Formula & Space group & Functional & Volume [Å3/atom] & experimental value \\
\hline
Cu3SbTe4 & I-42m & r2SCAN+rVV10 & 27.4 & - \\
Ti6Rh7Al16 & Fm-3m & r2SCAN & 15.1 & - \\
Hf$_5$CuSb$_3$ & P6$_3$/mcm, no. 193 & r2SCAN & 20.1 & - \\
BeZnSi$_2$As$_4$ & I-4, no. 82 & r2SCAN & 20.2 & - \\
SbSe2 & C2/m & r2SCAN & 28.9 & - \\
InSbTe4 & C2/m & HSE06+D3 & 29.3 & - \\
Sr$_3$GaGe$_3$ & C2/m, no. 12 & r2SCAN & 26.8 & - \\
Mn$_2$SnS$_4$ & Pnma, no. 62 & r2SCAN & 21.5 & - \\
InGeTe3 & R-3 & PBEsol & 30.9 & - \\
Ca$_2$Ni(OH)$_6$ & P2$_1$/c, no. 14 & r2SCAN+U & 8.5 & - \\
SrNdSi$_4$ & I-4m2, no. 119 & r2SCAN & 21.8 & - \\
Ba$_4$OF$_6$ & P4$_2$/nmc, no. 137 & r2SCAN & 21.5 & - \\
W$_2$Tc$_3$Al & P4/mmm, no. 123 & r2SCAN & 14.8 & - \\
Ba$_4$N$_2$Cl$_5$ & Immm, no. 71 & vdW-DF3-opt2 & 28.6 & - \\
SrSbF$_5$ & Pbcm, no. 57 & r2SCAN+rVV10 & 15.1 & volume = 15.55 Å³/atom (diffraction) \\
Hg$_4$GeS$_6$ & Cc, no. 9 & r2SCAN & 24.3 & - \\
smirnite (Bi$_2$O$_2$(TeO$_3$)) & - & HSE06+D3 & 16.0 & volume = 16.48 Å³/atom (diffraction) \\
O1-NiO$_2$ & P-3m1, no. 164 & r2SCAN+U+rVV10 & 9.6 & - \\
SrV$_2$O$_6$ & Pnma, no. 62 & r2SCAN+U & 12.5 & volume = 12.49 Å³/atom (diffraction) \\
Pu$_6$In$_2$C & Fm-3m, no. 225 & r2SCAN & 25.1 & - \\
RbNaO & P4/nmm, no. 129 & r2SCAN+rVV10 & 17.4 & - \\
Cd2ZnSe3 & Imm2 & HSE06 & 26.9 & - \\
Ti5Al3N & P63/mcm & r2SCAN & 15.0 & - \\
beta-WB & Cmcm & optB86b-vdW & 10.4 & WB (I41/amd): volume = 10.27 Å³/atom (diffraction) \\